compound; symmetry; system; lab value; functional; remark; result
Os3V5B12; P-6m2; -; -; DFT (r2SCAN); -; formation energy per atom -0.59 eV/atom
InCr2Nb3; Fd-3m; -; -; DFT (r2SCAN); -; computed band gap Eg 0.00 eV
Sc2Zn3N4; P-3m1; -; -; DFT (r2SCAN); -; formation energy per atom -0.86 eV/atom
AuBiYEuO6; P1; -; -; DFT (r2SCAN); -; compression modulus 121 GPa
NbO4SeF; P31; -; -; r2SCAN+rVV10; -; magnetization M 0.00 Bohr magnetons per atom
Sn3N2; P-3m1; -; -; r2SCAN+rVV10; -; "density 7.03 g/cm³; cohesive energy per atom 3.93 eV/atom; DOS(EF) 0.183 per eV per atom"
Cr2Sn2S5; P2/c; -; -; HSE06+D3; -; "maximum local moment m_max 2.80 μB; magnetization 0.00 T; energetic preference for ferromagnetism over the lowest-lying alternative ordering -2 meV per magnetic atom"
FeKO2; Pbca; -; formation enthalpy = -691 kJ/mol (298 K, thermochemical tables); DFT (r2SCAN); -; formation energy per atom -1.81 eV/atom
V5Na3O12; P-1; -; -; r2SCAN+U; -; "density 3.64 g/cm³; energy relative to the most stable decomposition products -26 meV per atom"
LaSn3Si3; Pmma; -; -; DFT (r2SCAN); -; "density 5.45 g/cm³; energy relative to the most stable decomposition products 294 meV per atom; cohesive energy per atom 3.99 eV/atom; DOS(EF) 0.44 per eV per atom"
PrAsSe; P4/nmm; -; -; DFT (r2SCAN); 4f moments left out; magnetization M 0.00 Bohr magnetons per atom
MoV; Imma; (114) facet; -; DFT (r2SCAN); -; E_surf 3.16 J/m2
Pd3Co2Fe; Cmmm; -; -; DFT (r2SCAN); -; "density 10.20 g/cm³; energy relative to the most stable decomposition products 81 meV per atom; cohesive energy per atom 4.43 eV/atom; DOS(EF) 0.62 per eV per atom"
Bi5Sn3Tb; P4/nmm; -; -; r2SCAN+rVV10; -; formation energy per atom -0.14 eV/atom
Re4Tc5Ge; Amm2; -; -; the RPA on the bulk modulus (on r2SCAN's orbitals); -; B0 (RPA) 324 GPa
FeLiSe2; Cm; -; -; r2SCAN+rVV10; -; magnetization M 0.00 Bohr magnetons per atom
Co2ScLaC2; P-4m2; (001) facet, spin polarization neglected; -; DFT (PBEsol); -; E_surf 1.56 J/m2
ScGe3As5; P3m1; -; -; r2SCAN+rVV10; the magnetic order is undecided; magnetization M 0.00 Bohr magnetons per atom
Rh2Fe; I4/mmm; -; -; PBEsol+DMFT at 600 K with a fixed double counting, paramagnetic; -; "Eg (DMFT, paramagnetic) 0.0 eV; largest single-axis instantaneous local moment from dynamical mean-field theory 2.69 μB; largest dynamically screened local magnetic moment along a single axis in the paramagnetic phase (DMFT) 2.32 μB"
MoTl2O6; P63/mcm; -; -; DFT (r2SCAN); -; formation energy per atom -1.11 eV/atom
Al2FeMn2; I4/mmm; -; -; DFT (r2SCAN); -; average volume per atom 13.1 Å^3/atom
Na2CrN2; Ibam; (100) surface; -; DFT (PBEsol); -; E_surf 0.56 J/m2
Fe2SbTe; P-6m2; -; -; DFT (r2SCAN); -; "maximum local moment m_max 2.70 μB; magnetization 0.00 T; Fermi-level spin polarization magnitude 0.00 %; energetic preference for ferromagnetism over the lowest-lying alternative ordering -59 meV per magnetic atom"
AgAsSe3; P21/c; -; -; r2SCAN+rVV10; -; "density 5.49 g/cm³; energy relative to the most stable decomposition products 40 meV per atom; cohesive energy per atom 2.94 eV/atom"